Computed values

With HSE06 hybrid DFT, we obtain for the (100) surface plane of FrAsSe3 (P2_1, monoclinic) (4.9 Å thick film) an IP of 4.8 eV.

With r2SCAN meta-GGA, we obtain for HfGeO4 (I41/amd) an atomic volume of 12 A^3/atom. Experimentally, HfGeO4 (I41/a) has a volume of 10.34 Å³/atom (diffraction).

Calculations on NbSnPb (Cc, monoclinic) with SG4 yield an atomic volume of 23 A^3/atom.

Calculations on the (010) surface plane of La3PAs2 (Immm, orthorhombic) (12.1 Å thick film) with BEEF-vdW yield an IP of 4.0 eV.

Calculations on Pt_Ir in Hf2IrAl3 (P6_3/mmc, hexagonal) (1-in-6 replacement) with vdW-DF (remark: doubtful: it includes the strain energy of another functional's geometry) yield a substitution energy of -0.1 eV.

With HSE06 hybrid DFT, we obtain for the (10-10) surface of Cd3SSe2 (P63mc) (7.3 Å film) a surface energy γ of 0.3 J/m2.

Calculations on V_Ga× (site 3 of 4) in Ga4B3As7 (Cm, monoclinic) (42-atom supercell, referenced to the pure elements) with r2SCAN+D3(BJ)-ATM (remark: doubtful: it includes the strain energy of another functional's geometry) yield an energy of formation of 2.6 eV.

Calculations on V_O× (site 1 of 3) in CaPbHf2O6 (Imm2, orthorhombic) (supercell of 40 atoms) with OFR2 yield a calculated width of the largest electronic gap close to EF of 1.839 eV and a calculated energy gap between occupied and unoccupied states of 1.279 eV.